[SevenNet-l3i5 (machine-learned potential)] CaCoGe (calcium cobalt germanide) (No. 129) (remark: doubtful: it relaxed to a cell whose proportions differ from the given one's by over 8%): elastic constant C44 = 14.27 GPa, Poisson's ratio (Hill average) = 0.219, longitudinal speed of sound in a polycrystal = 3.436 km/s, transverse speed of sound in a polycrystal = 2.062 km/s, elastic Debye temperature = 245.5 K
[vdW-DF2] rhombohedral double perovskite Ba₂BiSbO₆, +1% (0001) biaxial strain: volume = 17.2 Å³ per atom [expt.: unstrained Ba2BiSbO6 (R-3): volume = 15.66 Å³/atom (diffraction)]
[PBEsol] hafnium silicon telluride (No. 129): density of states within about 0.2 eV of the Fermi level = 0.192 states/eV per atom, shear modulus (Hill average) = 45.95 GPa, Young's modulus (Hill average) = 108.8 GPa, elastic constant C11 = 196.7 GPa, elastic constant C12 = 53.04 GPa, elastic constant C13 = 42.10 GPa
[LDA] Mn3Si (Fm-3m), +1% biaxial strain in the (001) plane, other dimensions held: density of states within about 0.2 eV of the Fermi level = 1.214 states/eV per atom, mean Fermi velocity = 1.667 10⁵ m/s, spin polarisation near the Fermi level = 56.04 %, largest spin moment on one atom = 1.881 μB [expt.: unstrained Mn3Si (Fm-3m): ordered moment = 1.72 μB (single crystal, for Mn, single-crystal neutron diffraction)]
[PBEsol+D3(BJ)] In₅AlP₅Bi (No. 156): density of states within about 0.4 eV of the Fermi level = 0.146 states/eV per atom
[SOGGA11] C₆H₈Cl₆Cu₂N₄ (No. 2) (remark: not the ground state): net magnetic moment = 0.08 μB per atom
[GAM] PbMgSe₂ (lead magnesium selenide) (No. 123), P-1-ordered, unlike-pair fraction 67% (remark: doubtful: it includes the strain energy of another functional's geometry): energy relative to the C2/m order = 74.09 meV/atom
[HSE06] Cs₂In₃I₂Br₃ (No. 12): mean distance from the In site to its first shell of neighbours = 3.398 Å
[N12] Ta₂PdS₆ (tantalum palladium sulfide) (No. 12), +2% (100) biaxial strain: density of states within about 0.2 eV of the Fermi level = 0.080 states/eV per atom
[PBEsol] intermetallic Ba₂Rh₂Zn (No. 166), +1.6% (10-10) biaxial strain (remark: doubtful): density of states within about 0.2 eV of the Fermi level = 1.072 states/eV per atom
[vdW-DF-C09] sodium cyanide (No. 9), at 0.5 gigapascals: volume = 15.6 Å³ per atom
[MACE-MPA-0 (machine-learned potential)] titanium monotelluride (No. 187): formation energy = -0.60 eV per atom
[HSE06] Cu₂AlIn₅P₄S₄ (No. 121): calculated smallest direct gap = 1.419 eV
[r²SCAN] molybdenum diarsenide (No. 36), at 3 gigapascals: longest distance from As to its first shell of neighbours = 2.596 Å, change in volume = -1.886 %
[HSE06] Y₃ScO₆ (yttrium scandium oxide) (No. 148): calculated smallest direct gap = 6.219 eV
[WC] ordered PbS₀.₅Te₀.₅ (No. 70), I-4m2 ordered phase: energy relative to the I41/amd order = 0.000 meV/atom
[PBEsol] Fe5Ni6Ga (C2/m): formation energy = -0.11 eV per atom
[r²SCAN] intermetallic LiMgIr₄Sn₄ (No. 25), -1.5% (001) biaxial strain: lattice constant a = 4.270 Å, lattice constant b = 4.354 Å, lattice constant c = 9.841 Å, density = 11.57 g/cm³, mean distance to the nearest neighbour = 2.664 Å, shortest distance from Mg to its first shell of neighbours = 2.741 Å
[SevenNet-0 (machine-learned potential)] Ca₂TaCo₄Si₃ (calcium tantalum cobalt silicide) (No. 115): elastic constant C44 = 46.40 GPa, Poisson's ratio (Hill average) = 0.350, longitudinal speed of sound in a polycrystal = 5.364 km/s, transverse speed of sound in a polycrystal = 2.575 km/s, elastic Debye temperature = 344.2 K
[PBEsol] ordered Hf₀.₇₅Ti₀.₂₅O₂ (No. 47), at 1.5 gigapascals: calculated smallest direct gap = 1.722 eV
[rSCAN] VNiSi (vanadium nickel silicide) (No. 194) (remark: doubtful: it includes the strain energy of another functional's geometry): energy relative to the Pnma structure = 104.5 meV/atom
[r²SCAN+rVV10] CdLa2MnO6 (R3), R3 order with 71% unlike pairs: net magnetic moment = 0.30 μB per atom
[r²SCAN] Mg2Al2ZnS6 (C2/m): density = 3.064 g/cm³, mean distance to the nearest neighbour = 2.415 Å, lattice constant a = 6.073 Å, lattice constant b = 10.83 Å, lattice constant c = 6.263 Å, β of the conventional cell = 108.6 °
[rev-vdW-DF2] TaCoS₂ (tantalum cobalt sulfide) (No. 14), at 6 gigapascals: net magnetic moment = 0.12 μB per atom
[r²SCAN-L] intermetallic AuAgSn₄ (No. 12): calculated band gap = 0.00 eV
[TM] Hf2AlN (R3m): calculated band gap = 0.00 eV
[PBEsol] Sc2TiP3 (P-3m1): volume = 16.9 Å³ per atom
[LDA+U] FeCuBi₂O₆ (iron copper bismuth oxide) (No. 146) (remark: not the ground state; doubtful): net magnetic moment = 0.30 μB per atom
[PBEsol] Cu₂MnSiS₃Se (No. 8): formation energy = -0.45 eV per atom
[rVV10] C₄H₁₀N₂O₄ (No. 19), at 2 gigapascals (remark: without LO-TO splitting): highest zone-center phonon frequency = 3419 cm⁻¹
[PBEsol] CuAgB₂S₄ (No. 82): formation energy = -0.33 eV per atom
[PBEsol] Fe5Ge7 (I4mm): calculated band gap = 0.00 eV